Simulation summary

| Crystal | Space group | Case | Method | Remark | Result | measured |
|---|---|---|---|---|---|---|
| orthorhombic In3GaPAs3 | Pmm2, no. 25 | - | PBEsol | - | unit cell dimension a 4.175 Å; lattice constant b 8.405 Å; unit cell dimension c 5.931 Å; ρ 5.346 g/cm^3; average nearest-neighbor distance 2.515 Å | - |
| monoclinic HfNb3Si3Ge | Pm, no. 6 | ε_[010] = -0.5%, uniaxial | PBE | - | unit cell dimension a 5.130 Å; lattice constant b 3.757 Å; unit cell dimension c 6.736 Å; ρ 7.854 g/cm^3; average nearest-neighbor distance 2.544 Å; smallest first-neighbour distance of germanium 2.534 Å | - |
| rhombohedral Mn2ZrTiO6 | R3, no. 146 | +1.2% (0001) biaxial strain | PBEsol | not the ground state | unit cell dimension a 5.330 Å; unit cell dimension c 13.89 Å; ρ 5.026 g/cm^3; average nearest-neighbor distance 2.008 Å; smallest first-neighbour distance of titanium 1.924 Å; longest Ti–neighbour distance in the first coordination sphere 2.061 Å | - |
| orthorhombic thallium lead iodide | Cmcm, no. 63 | - | PBE | - | unit cell dimension a 4.695 Å; lattice constant b 15.50 Å; unit cell dimension c 11.99 Å; ρ 6.033 g/cm^3; average nearest-neighbor distance 3.309 Å; smallest first-neighbour distance of iodine 3.257 Å | a = 4.622, b = 14.871, c = 11.814 Å (295 K, powder X-ray diffraction, on the paper's own axes), density = 6.6 g/cm³ (measured density) |